1. Li₂Y₂Co₁₅ [P1, No. 1]: r2SCAN meta-GGA magnetization M 1.26 μ_B/atom
2. Ba₂NdFeO₅ [P2₁/c, No. 14]: r²SCAN+U heat of formation -2.86 eV/atom
3. AgCoF₃ [Imma, No. 74]: r²SCAN+U heat of formation -1.89 eV/atom
4. KFeO₂ [I4̄2d, No. 122]: r²SCAN+U V/N 15.8 Å³ per atom [experiment: KFeO2 (Pbca): volume = 15.55 Å³/atom (diffraction)]